SnSi2 in Cm, C-for-Sn substitution (site 1 of 4), dopant: C, 8.33% by r2SCAN → lattice constant a 17.65 Å, lattice constant b 4.046 Å, lattice constant c 8.105 Å, mean distance from the doped site to its 4 nearest neighbours 2.108 Å, change in volume per atom -4.743 %
SnZnSi2O6 in C2/c by r2SCAN → lattice constant a 10.83 Å, lattice constant b 9.609 Å, lattice constant c 5.440 Å, density 4.200 g/cm³, mean distance to the nearest neighbour 1.707 Å, β of the conventional cell 110.1 °
Zr2Pt3S2Se8 in P-3m1 by PBE+D3(BJ) → lattice constant a 3.718 Å, lattice constant c 26.91 Å
WMoSSe3 in Pmn21, P substituting for Se (site 2 of 3), 8.33% P by PBE+D3(BJ) → lattice constant a 3.249 Å, lattice constant b 12.39 Å, lattice constant c 5.626 Å, mean distance from the doped site to its 3 nearest neighbours 2.419 Å, change in volume per atom -1.739 %
La3In4Cl in I4/mcm by PBEsol → lattice constant a 8.623 Å, lattice constant c 11.64 Å, density 6.993 g/cm³, mean distance to the nearest neighbour 2.977 Å, mean distance from Cl to its 6 nearest neighbours 3.130 Å
Al, (10-10) film, ~7 Å thick by PBE → lattice constant a 2.831 Å, lattice constant b 4.791 Å, mean distance to the nearest neighbour 2.831 Å, height between the outermost atoms 5.723 Å
ScZnInO4 in R3m by PBEsol → lattice constant a 3.401 Å, lattice constant c 26.42 Å
Pd3Ni5 in Pm by PBEsol → lattice constant a 4.481 Å, lattice constant b 2.614 Å, lattice constant c 8.335 Å, β of the conventional cell 90.29 °
alpha-Ga2O3 in R-3c, Mg-for-Ga substitution, 1 in every 16 substituted by PBEsol → lattice constant a 5.015 Å, lattice constant c 13.47 Å, mean distance from the doped site to its 6 nearest neighbours 2.066 Å, change in volume per atom 0.491 %
nickeline (NiAs) by PBE → lattice constant a 3.649 Å, lattice constant c 5.047 Å, density 7.627 g/cm³, mean distance to the nearest neighbour 2.455 Å, shortest distance between two atoms 2.455 Å; vs lab value: a = 3.602, c = 5.009 Å (nickeline), density = 7.5 g/cm³ (niccolite, specific gravity of natural mineral)
Cd2SSe in P3m1, I substituting for Se (site 2 of 3), 16.7% I by r2SCAN → lattice constant a 4.254 Å, lattice constant c 21.48 Å, mean distance from the doped site to its 4 nearest neighbours 3.089 Å, change in volume per atom 3.393 %
AgInS2 in Fdd2, Hg substituting for Ag, under -1% of biaxial strain in the (110) plane, 1 in 8 by PBEsol → lattice constant a 8.122 Å, lattice constant b 8.389 Å, lattice constant c 11.23 Å, mean distance from the doped site to its 4 nearest neighbours 2.574 Å, change in volume per atom 1.148 %
Sc6InN7 in C2/m, S-for-N substitution (site 2 of 4), 1 in every 14 substituted by PBEsol → lattice constant a 14.01 Å, lattice constant b 3.218 Å, lattice constant c 7.881 Å, mean distance from the doped site to its 6 nearest neighbours 2.449 Å, change in volume per atom 3.651 %
YBiTe3 in R3m, I-for-Te substitution (next to 3 Bi and 3 Y), 4.76% I-doped, under +0.8% (0001) epitaxial strain by PBE+D3(BJ) → lattice constant a 4.358 Å, lattice constant c 30.55 Å, mean distance from the doped site to its 6 nearest neighbours 3.369 Å, change in volume per atom 0.066 %
Ge2Si in Pm by PBE → lattice constant a 5.644 Å, lattice constant b 4.009 Å, lattice constant c 12.02 Å
WVS4 in C2/m by PBE+D3(BJ) → lattice constant a 24.22 Å, lattice constant b 3.147 Å, lattice constant c 5.461 Å, density 5.943 g/cm³, mean distance to the nearest neighbour 2.355 Å, β of the conventional cell 103.0 °
zinc-blende CdS in F-43m by PBE → lattice constant a 5.933 Å, density 4.596 g/cm³, mean distance to the nearest neighbour 2.569 Å, mean distance from Cd to its 4 nearest neighbours 2.569 Å; vs lab value: a = 5.82 Å (zincblende, synthetic), density = 4.83 g/cm³ (cubic, 298 K)
LiHS in Ama2, Pb-for-Li substitution, 1 in every 16 substituted by PBEsol → lattice constant a 6.280 Å, lattice constant b 5.741 Å, lattice constant c 5.234 Å, mean distance from the doped site to its 4 nearest neighbours 2.892 Å, change in volume per atom 3.369 %
TiPdSi2 in Pmn21 by PBE → lattice constant a 3.916 Å, lattice constant b 5.865 Å, lattice constant c 5.082 Å, density 5.987 g/cm³, mean distance to the nearest neighbour 2.549 Å, shortest distance between two atoms 2.526 Å
spinel CdIn2O4 in Fd-3m, Au substituting for Cd, 1 in 4 by PBE → lattice constant a 9.342 Å, mean distance from the doped site to its 4 nearest neighbours 2.255 Å, change in volume per atom 0.346 %
rocksalt YSb in Fm-3m by PBE → lattice constant a 6.206 Å; vs lab value: a = 6.163 Å (rock salt, powder XRD refinement)
SrCu2O2 in I4_1/amd, N-for-O substitution, dopant: N, 25% by r2SCAN → lattice constant a 5.477 Å, lattice constant c 9.890 Å, mean distance from the doped site to its 2 nearest neighbours 1.799 Å, change in volume per atom 1.208 %
HgZnS2 in Cm, Br-for-S substitution (site 3 of 6), 1 in every 18 substituted by r2SCAN → lattice constant a 14.97 Å, lattice constant b 3.993 Å, lattice constant c 9.735 Å, mean distance from the doped site to its 4 nearest neighbours 2.879 Å, change in volume per atom 3.181 %
Ru7Rh3 in P3m1 by PBEsol → lattice constant a 2.692 Å, lattice constant c 21.32 Å
B2 WMo by r2SCAN → lattice constant a 3.164 Å, density 14.66 g/cm³, mean distance to the nearest neighbour 2.740 Å, shortest distance between two atoms 2.740 Å
Ga2Al2SnO8 in C2/m by r2SCAN → lattice constant a 11.96 Å, lattice constant b 3.054 Å, lattice constant c 9.467 Å, β of the conventional cell 123.2 °
HfTaS3Se in P3m1, Nb substituting for Hf, 1 in 4 by PBE+D3(BJ) → lattice constant a 3.457 Å, lattice constant c 11.68 Å, mean distance from the doped site to its 6 nearest neighbours 2.479 Å, change in volume per atom -2.312 %
TiNbCuAl5 in P4/mmm, Ta substituting for Nb, 1 in 4 by r2SCAN → lattice constant a 3.798 Å, lattice constant c 8.559 Å, mean distance from the doped site to its 12 nearest neighbours 2.829 Å, change in volume per atom -0.007 %
TiCrN2 in P4/mmm by PBEsol → lattice constant a 2.940 Å, lattice constant c 4.133 Å, density 5.943 g/cm³, mean distance to the nearest neighbour 2.067 Å, shortest distance between two atoms 2.067 Å
B2 FeCo in Pm-3m by PBE → lattice constant a 2.847 Å, density 8.257 g/cm³, mean distance to the nearest neighbour 2.466 Å, shortest distance between two atoms 2.466 Å; vs lab value: a = 2.856 Å, density = 8.2 g/cm³ (wairauite)
MnP-type PdSi in Pnma, Zn-for-Si substitution, 1 in every 16 substituted by PBE → lattice constant a 5.667 Å, lattice constant b 3.398 Å, lattice constant c 6.252 Å, mean distance from the doped site to its 8 nearest neighbours 2.650 Å, change in volume per atom 0.015 %
ScCu3In2O6 in C2/m by PBEsol → lattice constant a 5.684 Å, lattice constant b 9.848 Å, lattice constant c 6.038 Å, density 5.806 g/cm³, mean distance to the nearest neighbour 1.907 Å, β of the conventional cell 108.2 °